{"compound": "calcium indium oxide", "space_group": "Pnma, No. 62", "expt.": "band gap 3.88 eV (orthorhombic, powder, diffuse reflectance)", "method": "DFT-HSE06", "calculated min. direct gap [eV]": 3.53}
{"compound": "Hf2CN", "space_group": "R-3m, No. 166", "system": "pair: C N", "method": "a learned potential", "ML-potential energy change for the most favourable interchange of two atoms (ML-relaxed cells, not DFT-relaxed) [eV]": 0.03, "machine-learned potential energy difference, lowest competing ordering minus the given structure, in cells relaxed by that potential and not by DFT (smallest cells, or any size if clearly below that structure) [meV atom⁻¹]": -8}
{"compound": "Ho3OsO7", "space_group": "C2221, No. 20", "method": "Boltzmann equation in the hybrid HSE06", "remark": "without scattering by spins", "HSE06 Boltzmann-transport lattice thermal conductivity anisotropy (highest/lowest direction) at 300 K": 1.55, "lattice thermal conductivity along the least conductive direction at 300 K (BTE, HSE06) [W/m-K]": 1.99, "directionally averaged HSE06 κ_L at 300 K [W/m-K]": 2.38}
{"compound": "A15 Mo3Pt", "system": "(221)-oriented surface", "method": "DFT-r2SCAN", "surface energy [J/m2]": 2.91}
{"compound": "Cu3Au-type Zr3In", "method": "DFT-r2SCAN", "transport spin polarization (negative if minority spins dominate) [%]": 0.00, "minimum directional plasma frequency [eV]": 3.81, "maximum plasma frequency over all directions [eV]": 3.81, "bulk resistivity times mean free path, ρ_0λ [10⁻¹⁶ Ω m²]": 14.8, "resistivity–mean free path product along the most favorable axis [10⁻¹⁶ Ω m²]": 14.8, "product of bulk resistivity and mean free path along the least favourable axis [10⁻¹⁶ Ω m²]": 14.8}
{"compound": "RbMoSbO6", "space_group": "Ima2", "method": "DFT-HSE06", "calculated VBM–CBM gap [eV]": 3.90}
{"compound": "calcium ferrite-type strontium indium oxide", "method": "Boltzmann equation in the hybrid HSE06", "off-diagonal share of the lattice thermal conductivity at 300 K in an HSE06 BTE calculation [%]": 7.00, "HSE06 Boltzmann-transport lattice thermal conductivity anisotropy (highest/lowest direction) at 300 K": 2.09, "lattice thermal conductivity along the least conductive direction at 300 K (BTE, HSE06) [W/m-K]": 4.57, "average phonon linewidth as a percentage of frequency at 300 K from a BTE calculation at the HSE06 level [%]": 2.20, "mean phonon thermal conductivity at 300 K from Boltzmann transport with the HSE06 hybrid functional [W/m-K]": 6.39, "isotropically averaged κ_ph for 20 nm grains at 300 K at the HSE06 level [W/m-K]": 3}
{"compound": "Hf3C2N", "space_group": "Immm, No. 71", "system": "(103)-oriented surface", "method": "DFT-r2SCAN", "work function φ [eV]": 3.03}
{"compound": "WMn2B4", "space_group": "Immm, No. 71", "method": "DFT-PBEsol", "shear modulus [GPa]": 216, "Young's modulus E [GPa]": 529}
{"compound": "TaFeB3", "space_group": "Cmcm", "method": "DFT-r2SCAN", "volume per atom [Å3/atom]": 8.8}
{"compound": "baddeleyite-type scandium oxide fluoride", "system": "wavelength: 193, thickness: 2000, diameter: 50, bias: 3, gap: HSE06, bands: semilocal, shift: -0.4", "method": "HSE06, with a shift set by hand", "remark": "with an input set by hand", "calculated photodiode band gap [eV]": 6.00}
{"compound": "Sr3CaN2Cl2", "space_group": "Cm", "method": "DFT-r2SCAN", "calculated density [g cm⁻³]": 3.79, "energy relative to competing phases [meV atom⁻¹]": 13, "cohesive energy (E_coh) [eV per atom]": 4.15}